{"formula": "cubic ZnS", "xc": "PBE", "volume [Å³ per atom]": 20.2, "measured": "volume = 19.09 Å³/atom (diffraction)"}
{"formula": "Ca2In2O5", "sg": "I4/mmm, No. 139", "xc": "r²SCAN", "lowest optical phonon at the zone centre (negative if imaginary) [cm⁻¹]": -321.7}
{"formula": "Pb2SnTiO6", "sg": "P4mm, No. 99", "xc": "PBE", "hole mass (harmonic mean over directions) [m_e]": 0.644}
{"formula": "In2AlSb3", "sg": "I-4m2, No. 119", "case": "(001) in-plane biaxial strain of -0.5%", "xc": "PBEsol", "remark": "without LO-TO splitting", "highest zone-center phonon frequency [cm⁻¹]": 307}